{"formula": "RbCuAlN2", "sg": "P-4m2", "case": "+1.5% (001) biaxial strain", "xc": "PET-OMat-S (machine-learned potential)", "ΔE vs. the undeformed cell [meV atom⁻¹]": 3.412, "mean in-plane stress σ_∥ (positive = tensile) [GPa]": 2.012}
{"formula": "Li3P", "sg": "P6/mmm", "xc": "PBEsol", "remark": "doubtful", "frequency of the lowest Γ-point optical mode (negative values denote imaginary frequencies) [1/cm]": 66.86}
{"formula": "TiSiC2", "sg": "P63mc", "case": "-1.6% (11-20) biaxial strain", "xc": "PBE", "remark": "doubtful", "static dielectric constant κ": 19}
{"formula": "SrMnSi2", "sg": "I4/mmm", "xc": "SCAN", "D(E) averaged from about 0.2 eV below to about 0.2 eV above E_F [states/eV per atom]": 0.567, "near-E_F spin polarization [%]": -15.45, "maximum site-projected spin moment [Bohr magnetons]": 2.663}
{"formula": "Sn2Si3GeSb8", "sg": "Pm", "xc": "PET-MAD-S 1.6 (machine-learned potential)", "formation energy per atom [eV/atom]": 0.3}
{"formula": "Ba3SrTaNbS9", "sg": "P3m1", "xc": "PBEsol", "density [g/cm³]": 4.420, "average nearest-neighbor distance [Å]": 2.580, "a [Å]": 6.882, "unit-cell parameter c [Å]": 9.727, "average distance from the S site to its first coordination shell [Å]": 2.445}
{"formula": "MgGa2GeN4", "sg": "Pmm2", "case": "+2% (001) biaxial strain", "xc": "HSE06@PBE", "calculated lowest direct bandgap [eV]": 2.351}
{"formula": "hexagonal diamond Si", "xc": "LDA", "frequency of the lowest Γ-point optical mode (negative values denote imaginary frequencies) [1/cm]": 99.34}
{"formula": "Pt6GeSi2", "sg": "P-62m", "xc": "MACE-MPA-0 (machine-learned potential)", "formation energy per atom [eV/atom]": -0.5}
{"formula": "Pb3Ge3WO12", "sg": "R3", "case": "-2% (0001) biaxial strain", "xc": "PET-OMat-S (machine-learned potential)", "atomic volume [Å³/atom]": 18}
{"formula": "ZnWO4", "case": "isolated sheet", "xc": "PBEsol", "a [Å]": 4.772, "lattice parameter b [Å]": 4.795, "average nearest-neighbor distance [Å]": 1.853, "distance between the outermost atomic planes [Å]": 4.433, "minimum first-shell distance around Zn [Å]": 1.946, "longest Zn–neighbour distance in the first coordination sphere [Å]": 1.983}
{"formula": "SrLa2Hf3O9", "sg": "P-3m1", "xc": "SevenNet-0 (machine-learned potential)", "formation energy per atom [eV/atom]": -3.2}
{"formula": "TiSi3C4", "sg": "P3m1", "case": "uniaxially strained by -4.5% along [11-20]", "xc": "r2SCAN", "calculated lowest direct bandgap [eV]": 1.252}
{"formula": "EuNi4P2", "sg": "P42/mnm", "xc": "PBE+U", "atomic volume [Å³/atom]": 13}
{"formula": "TaNb2WC4", "sg": "Pmm2", "xc": "LDA", "D(E) averaged from about 0.2 eV below to about 0.2 eV above E_F [states/eV per atom]": 0.634}
{"formula": "HfZrRe2Si2", "sg": "Pm", "xc": "PBE", "density [g/cm³]": 12.06, "average nearest-neighbor distance [Å]": 2.589, "a [Å]": 6.974, "lattice parameter b [Å]": 6.837, "unit-cell parameter c [Å]": 6.979, "angle between the a and c axes of the conventional cell [°]": 119.9}
{"formula": "TiReTe4", "sg": "P-6m2", "case": "pressure: 3 GPa", "xc": "HSEsol", "maximum site-projected spin moment [Bohr magnetons]": 0.700}
{"formula": "ilmenite-type LiNbO3", "sg": "R-3", "xc": "SevenNet-0+D3(BJ) (machine-learned potential)", "formation energy per atom [eV/atom]": -2.5, "experiment": "LiNbO3 (rhombohedral, R3c): formation enthalpy = -1342 kJ/mol, or -2.782 eV/atom (powder, 298 K, oxide melt solution calorimetry with thermochemical cycle)"}
{"formula": "MnGeSSe", "sg": "Pmn21", "xc": "RPBE", "remark": "doubtful: it includes the strain energy of another functional's geometry", "formation energy per atom [eV/atom]": -0.3}
{"formula": "NiAgIn", "sg": "P3m1", "case": "+2% strain along the [1-100] axis, no transverse cell relaxation", "xc": "PBEsol", "D(E) averaged from about 0.2 eV below to about 0.2 eV above E_F [states/eV per atom]": 0.502, "ΔE vs. the undeformed cell [meV atom⁻¹]": 3.684, "uniaxial stress (tension positive) [GPa]": 3.677}
{"formula": "TaNbVN3", "sg": "P-6", "case": "-4.5% (0001) biaxial strain", "xc": "PBE", "ΔE vs. the undeformed cell [meV atom⁻¹]": 91.95, "mean in-plane stress σ_∥ (positive = tensile) [GPa]": -31.33}
{"formula": "RbNaLi2O2", "sg": "Pmn21", "case": "uniaxially strained by -1.2% along [001]", "xc": "PBE0@PBE", "calculated lowest direct bandgap [eV]": 3.857}
{"formula": "InAl2N3", "sg": "P63mc", "xc": "r2SCAN", "static dielectric constant κ": 10}
{"formula": "GaAl5N3P3", "sg": "Cm", "xc": "MACE-MPA-0 (machine-learned potential)", "remark": "without LO-TO splitting", "ω_max(Γ) [1/cm]": 604}